DFT results

We ran GFN1-xTB (tight binding) on Nb2Se3 (P21/m) (-0.5% isotropic strain within the (001) plane) and found that its N(E) within ~0.2 eV of EF is 0.924 states/eV per atom, its ΔE vs. the undeformed cell is 0.043 meV/atom and its half-trace of the in-plane stress tensor (compression negative) is -0.408 GPa.
We ran r2SCAN meta-GGA on AlGa2N3 (P-3m1) and found that its B0 is 254 GPa.
When LuInGa2O6 (P-3m1) (-2% biaxial strain in the (0001) plane) is calculated with DFT (PBEsol), the lowest zone-center optical phonon frequency (negative if imaginary) is 76.36 cm^-1.
When AuTe2I (Pmma) (+1.2% isotropic strain within the (001) plane) is calculated with r2SCAN meta-GGA, the maximum distance from I to its first-shell neighbors is 4.143 Å and the lattice strain perpendicular to the (001) planes is -1.113 %.
When PtTe2 (P-3m1) is calculated with DFT-LDA, the θD from the mean sound velocity is 217.2 K.
When ScGd (Pm-3m) is calculated with DFT (PBEsol) (remark: not the ground state), the N(E) within ~0.2 eV of EF is 1.394 states/eV per atom, the avg. Fermi velocity vF is 3.297 10⁵ m/s, the DOS spin polarization near EF is 8.06 % and the maximum site-projected spin moment is 7.038 μ_B.
When PdTe2 (Pa-3) is calculated with DFT (PBE), the calculated band gap Eg is 0.00 eV. As measured, PdTe2 (P-3m1) has a band gap of 0 eV (a metal, no gap).
We ran CHGNet 0.3.0 (machine-learned potential) on violarite (FeNi2S4) (Fd-3m) (+0.75% isotropic strain within the (111) plane) and found that its ΔE vs. the undeformed cell is 0.577 meV/atom and its half-trace of the in-plane stress tensor (compression negative) is 0.790 GPa.